Simulation summary

formula  space group  system  method  remark  computed VBM–CBM gap [eV]  experiment
CuTe  No. 194  -  rev-vdW-DF2  -  0.00  -
MgNi2O3  P-3m1  -  PBEsol0  -  4.67  -
PbSiS4  No. 82  -  DFT-PBEsol  -  0.85  -
monoclinic HfO2  -  -  HSE06@PBE  -  5.94  band gap 5.8 eV (monoclinic)
LiLaTi2O6  Pmm2  -  PBE+U  -  2.40  -
W6Nb  No. 69  +1% uniaxial deformation along [001]  DFT-r2SCAN  -  0.00  -
ordered Mg0.25Zn0.75O  No. 38  -3% [010] uniaxial strain, lateral dimensions fixed  GW (G0W0 from PBEsol)  -  2.57  Mg0.25Zn0.75O (alloy, P63mc): band gap 3.83 eV (film, optical absorption)
TaMg4Ca  No. 187  -  DFT-PBEsol  -  0.00  -
Pb2AlBiO6  Fm-3m  at 12 GPa  GLLB-SC  -  1.83  -
cubic ScN  -  -2.4% uniaxial deformation along [110]  RPBE  -  0.00  unstrained ScN (rock salt, Fm-3m): band gap 1.2 eV (ARPES)
ordered In0.4Al0.6N  No. 160  -  mBJ  -  1.81  -
AgLiCSe3  No. 9  under an applied pressure of 1.5 GPa  DFT-PBEsol  -  0.69  -
CoKF3  No. 123  -  DFT-PBEsol  -  0.00  -
Mo2CuCo  No. 123  in the CoCuAl2 lattice  LAK  -  0.00  -
SbFeO3  No. 161  AFM, alternating (0001) planes  DFT (LDA)  doubtful  0.49  -
Hf2ZrPb3O9  No. 6  -  DFT-PBE  -  2.65  -
TiZnLa2O6  No. 148  -3% biaxial strain in (0001), no Poisson relaxation  DFT-PBEsol  -  2.96  unstrained TiZnLa2O6 (P21/c): band gap 3.9 eV (powder, diffuse reflectance)
VAlAs2I2  No. 8  -1.5% uniaxial deformation along [010]  DFT (LDA)  -  0.00  -
ordered Ge0.25Si0.75C  No. 25  under an applied pressure of 1 GPa  rev-vdW-DF2  -  0.00  -
CoFeB2  No. 31  under biaxial strain of -0.5% in the (010) plane  DFT-PBE  -  0.00  -
HfSi2C3  No. 186  in the TiSi2C3 lattice  HSE03  -  1.47  -
PbSi3C4  Pmm2  on the lattice of SnSi3C4  PBE0  -  2.21  -
Ti2LaNaO6  No. 44  -  DFT-HSE06  -  3.46  -
Si2Ge  No. 194  under an applied pressure of 15 GPa  DFT-PBE  -  0.00  -